Simulation summary

When Zn$_5$SeS$_4$ (space group #119) is calculated with r2SCAN, the average volume per atom is 20.2 Å^3/atom. When V$_2$Mo$_2$O$_{11}$ (space group #12) is calculated with r2SCAN+U, the average volume per atom is 13.5 Å^3/atom. When tetragonal chromium monoboride is calculated with r2SCAN, the average volume per atom is 8.2 Å^3/atom. In experiments on CrB (Cmcm), the volume is 8.50 Å³/atom (diffraction). When ZrNCl (space group R-3m) is calculated with r2SCAN+rVV10, the average volume per atom is 17.3 Å^3/atom. Experiment gives it a volume of 17.29 Å³/atom (diffraction). When stannite Cu$_2$HgSnSe$_4$ is calculated with r2SCAN, the average volume per atom is 24.7 Å^3/atom. Experiment gives it a volume of 24.25 Å³/atom (diffraction). We ran HSE06 on Bi$_{24}$V$_2$O$_{41}$ (space group #16) and found that its average volume per atom is 16.4 Å^3/atom. We ran HSE06 on CdAsP (space group Pna21) and found that its average volume per atom is 25.4 Å^3/atom. When NiAs-type ScTe (space group P63/mmc) is calculated with PBEsol, the average volume per atom is 24.5 Å^3/atom. When CuMnCl$_3$ (space group #148) is calculated with r2SCAN+U, the average volume per atom is 21.9 Å^3/atom. We ran r2SCAN+rVV10 on CaCd$_2$Sb$_2$ (space group #164) and found that its average volume per atom is 28.4 Å^3/atom. Experiment gives it a volume of 28.44 Å³/atom (diffraction). We ran r2SCAN on MnCo$_7$ (space group #229) and found that its average volume per atom is 11.3 Å^3/atom. When Mg$_2$Rh$_5$BeB$_2$ (space group #127) is calculated with r2SCAN, the average volume per atom is 12.0 Å^3/atom. When NiPtSi$_2$ (space group #11) is calculated with r2SCAN, the average volume per atom is 13.5 Å^3/atom. We ran r2SCAN on SrSn$_3$ (space group #139) and found that its average volume per atom is 29.4 Å^3/atom. When BaCoSiO$_4$ (barium cobalt orthosilicate) (space group #173) is calculated with r2SCAN+U+rVV10, the average volume per atom is 14.7 Å^3/atom. We ran r2SCAN on V6Mo5Al (space group Immm) and found that its average volume per atom is 14.3 Å^3/atom.